First-principles data

Calculations on BeHg2MgTe4 (I-4, #82) with DFT (r2SCAN) yield an E_f of -0.46 eV/atom.

With r2SCAN+SOC, we obtain for YRhInAl4 (P4/mmm, #123) an E_f of -0.66 eV/atom.

With r2SCAN+rVV10, we obtain for Cu2ZnSiSe2Te2 (C2) an E_f of -0.33 eV/atom.

Calculations on MgZnZr2Bi2 (Imma, #74) with r2SCAN+SOC yield an E_f of -0.34 eV/atom.

Calculations on BaNi3Ga2 (P6/mmm, #191) with MACE-MPA-0 (machine-learned potential) yield an E_f of -0.28 eV/atom.

Calculations on Sb4S3SeTe2 (R3m) with r2SCAN+D3(BJ)-ATM yield an E_f of -0.21 eV/atom.

With DFT (LDA), we obtain for GaSiTe3 (C2/m) (remark: doubtful: it includes the strain energy of another functional's geometry) an E_f of -0.11 eV/atom.

With PET-OMat-S+D3(BJ) (machine-learned potential), we obtain for YScIn2N4 (C2/m, #12) an E_f of -0.94 eV/atom.

With PET-OMat-S (machine-learned potential), we obtain for BaSr2S3 (Immm, #71) an E_f of -1.94 eV/atom.

Calculations on BeZnI4 (I222, #23) with SevenNet-l3i5+D3(BJ) (machine-learned potential) yield an E_f of -0.81 eV/atom.

With PET-OMAD-S (machine-learned potential), we obtain for Rb3AuI2 (Immm, #71) an E_f of -1.07 eV/atom.

Calculations on Hf5Ta3V4 (I4mm) with PET-OMat-S (machine-learned potential) yield an E_f of 0.12 eV/atom.

Measurements on PtGe (Pnma) find a formation enthalpy of -90.79 kJ/mol (direct synthesis calorimetry). With TM, we obtain for MnP-type PtGe (Pnma) an E_f of -0.50 eV/atom.

Calculations on Ga4InAl2N7 (R3m, #160) with DFT (r2SCAN) yield an E_f of -0.44 eV/atom.

With AM05, we obtain for ZrZnAg (I4mm, #107) an E_f of -0.14 eV/atom.

Calculations on MnFe2Si3 (Cmmm, #65) with PET-OMat-S (machine-learned potential) yield an E_f of -0.31 eV/atom.